crystal & space group & case & theory & remark & result & experiment \\
\hline
orthorhombic PtSi & - & +3% biaxial strain in the (100) plane & HISS & - & wavenumber of the lowest-lying optical phonon at the Brillouin zone centre (negative if imaginary) -34.86 cm-1 & - \\
MgYAu₂Zn₂ & P3̄m1, trigonal & - & HSE12s & - & wavenumber of the lowest-lying optical phonon at the Brillouin zone centre (negative if imaginary) 59.86 cm-1 & - \\
CdZr₂Al & P4/mmm, tetragonal & - & BEEF-vdW & - & wavenumber of the lowest-lying optical phonon at the Brillouin zone centre (negative if imaginary) 88.17 cm-1 & - \\
Au4SnSb & P4/mmm & - & DFT (PBEsol) & - & wavenumber of the lowest-lying optical phonon at the Brillouin zone centre (negative if imaginary) 21.45 cm-1 & - \\
Rh2In3 & P-3m1 & -2.4% uniaxial strain along [0001], other dimensions held & r2SCAN meta-GGA & - & wavenumber of the lowest-lying optical phonon at the Brillouin zone centre (negative if imaginary) 106.1 cm-1 & - \\
L12 Ag₃In & - & +1% uniaxial strain along [111] & r2SCAN meta-GGA & doubtful: the k-mesh, or the interpolation on it, may be too coarse & wavenumber of the lowest-lying optical phonon at the Brillouin zone centre (negative if imaginary) 88.34 cm-1 & - \\
PdAuZn & Cm, monoclinic & - & PET-OMat-S (machine-learned potential) & - & wavenumber of the lowest-lying optical phonon at the Brillouin zone centre (negative if imaginary) 61.47 cm-1 & - \\
HfCoNiSi₃ & R3m, rhombohedral & - & PET-OMAD-S (machine-learned potential) & - & wavenumber of the lowest-lying optical phonon at the Brillouin zone centre (negative if imaginary) 111.8 cm-1 & - \\
LaRu2GeSi & I4mm & - & PET-OMat-S (machine-learned potential) & - & wavenumber of the lowest-lying optical phonon at the Brillouin zone centre (negative if imaginary) 108.9 cm-1 & - \\
MgCdZnSe₃ & P3m1, trigonal & - & HSE06 hybrid DFT & - & wavenumber of the lowest-lying optical phonon at the Brillouin zone centre (negative if imaginary) 41.28 cm-1 & - \\
delafossite CuAlO2 & R-3m & - & DFT-LDA & - & wavenumber of the lowest-lying optical phonon at the Brillouin zone centre (negative if imaginary) 159.1 cm-1; mean high-frequency relative permittivity 5.695; mean long-wavelength refractive index 2.386; birefringence (ne − no) -0.372 & electronic permittivity 5.1 (single crystal, in the basal plane, fit to refractive-index dispersion from interference fringes) \\
WMo3SSe7 & P3m1 & at 4.5 GPa & GFN1-xTB (tight binding) & - & wavenumber of the lowest-lying optical phonon at the Brillouin zone centre (negative if imaginary) 22.37 cm-1 & - \\
InP & P4/nmm & - & rVV10 & - & wavenumber of the lowest-lying optical phonon at the Brillouin zone centre (negative if imaginary) 63.60 cm-1 & - \\
Sn2Ge7Si3 & P3m1 & +4.5% shear strain between [1-100] and [11-20] & r2SCAN meta-GGA & - & wavenumber of the lowest-lying optical phonon at the Brillouin zone centre (negative if imaginary) 37.75 cm-1 & - \\
BaZrSb₂O₈ & P3̄m1, trigonal & - & r2SCAN meta-GGA & - & wavenumber of the lowest-lying optical phonon at the Brillouin zone centre (negative if imaginary) -64.29 cm-1; mean high-frequency relative permittivity 3.347; mean long-wavelength refractive index 1.829; birefringence (ne − no) -0.024 & - \\
LaPtAsO₆ & P312, trigonal & - & r2SCAN meta-GGA & - & wavenumber of the lowest-lying optical phonon at the Brillouin zone centre (negative if imaginary) 117.2 cm-1; mean high-frequency relative permittivity 4.655; mean long-wavelength refractive index 2.158; birefringence (ne − no) -0.235 & - \\
ZrInSe & P4/nmm, tetragonal & - & SevenNet-0 (machine-learned potential) & - & wavenumber of the lowest-lying optical phonon at the Brillouin zone centre (negative if imaginary) 55.64 cm-1 & - \\
Al₂B₅N₆P & R3m, rhombohedral & +3% biaxial strain in the (0001) plane & PET-OMat-S (machine-learned potential) & - & wavenumber of the lowest-lying optical phonon at the Brillouin zone centre (negative if imaginary) 113.7 cm-1 & - \\
KH2SI & Pmma & - & DFT (PBEsol) & - & wavenumber of the lowest-lying optical phonon at the Brillouin zone centre (negative if imaginary) 26.22 cm-1; mean high-frequency relative permittivity 2.835; mean long-wavelength refractive index 1.684 & - \\
CaCu₂Si₂N & I4/mmm, tetragonal & - & r2SCAN meta-GGA & - & wavenumber of the lowest-lying optical phonon at the Brillouin zone centre (negative if imaginary) 124.2 cm-1 & - \\
YZnSn₂ & P4/nmm, tetragonal & +1% biaxial strain in the (001) plane, other dimensions held & MACE-MPA-0 (machine-learned potential) & - & wavenumber of the lowest-lying optical phonon at the Brillouin zone centre (negative if imaginary) 45.11 cm-1 & - \\
palmierite-type Ba₃Nb₂O₈ & - & -2.4% biaxial strain in the (0001) plane & r2SCAN meta-GGA & - & wavenumber of the lowest-lying optical phonon at the Brillouin zone centre (negative if imaginary) -26.47 cm-1; mean high-frequency relative permittivity 3.631; mean long-wavelength refractive index 1.906; birefringence (ne − no) 0.028 & - \\
In2Al5As6Sb & R3m & -1.5% biaxial strain in the (0001) plane & r2SCAN meta-GGA & - & wavenumber of the lowest-lying optical phonon at the Brillouin zone centre (negative if imaginary) 27.78 cm-1 & - \\
Fe₃Si & Fm3̄m, cubic & -2.4% uniaxial strain along [001] & HSE06 hybrid DFT & - & wavenumber of the lowest-lying optical phonon at the Brillouin zone centre (negative if imaginary) 41.24 cm-1 & - \\